Compound  Symmetry  Case  Theory  Volume [Å³ per atom]  lab value
lead(II) telluride  P63/mmc  -  hybrid DFT (HSE06)  42.9  PbTe (Fm-3m): volume 33.90 Å³/atom (diffraction)
Al4N3P  P3m1  -  r2SCAN+SOC  12.5  -
HfPtSe6Sn  R3  -2.4% biaxial strain in the (0001) plane  PET-OMat-S+D3(BJ) (machine-learned potential)  23.2  -
AlGaPbSe4  P4/nbm  -  MACE-MPA-0 (machine-learned potential)  27.5  -
GaAlB2P4  Pm  -  DFT (PBEsol)  15.7  -
KLi4CuO2Se  P4/mmm  -  MACE-MPA-0 (machine-learned potential)  16.9  -
AgLa5S8  I-4  -  DFT (PBEsol)  22.6  -
S5SeTi3  R3  -  BEEF-vdW  21.4  -
AsGa4PSb2  Amm2  -  DFT (PBEsol)  24.8  -
Ti8FeRuPd2  I4/mmm  -  hybrid DFT (HSE06)  15.2  -
ramsdellite TiO2  Pnma  at 5 GPa  r2SCAN+rVV10  10.5  TiO2 (Pnma) at ambient pressure: volume 11.43 Å³/atom (diffraction)
BTO  R-3  -  DFT (r2SCAN)  14.4  BaTiO3 (R3m): volume 12.83 Å³/atom (diffraction)
AcH6Rh  R-3m  -3% biaxial strain in the (0001) plane  r2SCAN+D3(BJ)-ATM+SOC  9.6  -
LaOY2Zr  P4/mmm  -  DFT (r2SCAN)  23.8  -
La2CuAuZn4Ge2  Amm2  -  r2SCAN+D3(BJ)  19.1  -
HfPtS3Se  P3m1  -  BEEF-vdW  23.8  -